DFT results

WC-type NbN, (11$\bar{2}$0) surface, 8.8 Å thick
functional: AM05
near-Fermi-level density of states (DOS, window half-width ≈ 0.2 eV): 0.541 states/eV per atom

CoAl2O4 (Fd-3m), neutral O vacancy, 56-atom cell
functional: PBE0
computed max. energy gap near E$_F$: 3.784 eV
computed occupied-unoccupied gap: 3.784 eV
net μ$_{spin}$ per cell: 0.000 Bohr magnetons
highest spin magnetic moment among all atomic sites: 2.536 Bohr magnetons
expt.: CoAl2O4 (Fd-3m): band gap 3.9 eV (powder, nanostructure, diffuse reflectance)

TaNb$_3$AsP$_3$ (Pmm2), V$_\text{Nb}^{0}$ (next to 6 P), 32 atoms per supercell, pure elements as reference
functional: DFT (PBE)
remark: doubtful: it includes the strain energy of another functional's geometry
formation enthalpy: 4.45 eV

PbSbAsO$_6$ (P312), (11$\bar{2}$0) surface, 5.2 Å thick
functional: DFT (PBE)
electron affinity (EA): 4.00 eV

Si2CGe (P3m1), neutral Si vacancy (site 3 of 6), 36-atom cell, from the pure elements
functional: PET-OMAD-S (machine-learned potential)
formation enthalpy: -0.80 eV

NaScSe$_2$O$_6$ (Pnma), Y$_\text{Sc}$, 1 out of 4
functional: r2SCAN meta-GGA
a-axis lattice constant: 12.85 Å
lattice parameter b: 5.538 Å
c lattice constant: 8.270 Å
mean dopant–neighbour distance over the 6 closest atoms: 2.242 Å
atomic volume change ΔΩ/Ω$_0$: 2.680 %

Si$_2$GeO$_6$ (C2)
functional: DFT (PBEsol)
volume: 13.1 Å³ per atom

CuI (P4/nmm), sheet, 1 layer
functional: PBEsol+D3(BJ)
electron affinity (EA): 2.66 eV
expt.: CuI (F-43m): electron affinity 3 eV

Rh$_2$CoNiTi$_3$Al (Amm2)
functional: DFT (PBEsol)
near-Fermi-level density of states (DOS, window half-width ≈ 0.4 eV): 1.020 states/eV per atom
spin polarisation near the Fermi level: 7.83 %
formation energy referenced to the P4/mmm phases of Rh$_2$CoNiAl$_4$ and Rh$_2$CoNiTi$_4$: -8.042 meV/atom

ordered Ta$_{0.2}$Nb$_{0.8}$N (Amm2), C$_\text{N}$ (site 3 of 5), dopant: C, 10%
functional: LAK
near-Fermi-level density of states (DOS, window half-width ≈ 0.4 eV): 0.255 states/eV per atom

TiSiO4 (Cmmm), (100) surface, 9.4 Å film
functional: PBEsol+U
electron affinity (EA): 6.47 eV

W$_4$PS$_5$Se$_2$ (P3m1), two solute atoms near each other
functional: GFN1-xTB (tight binding)
pair interaction energy E$_{int}$ (negative values indicate attraction): -0.164 eV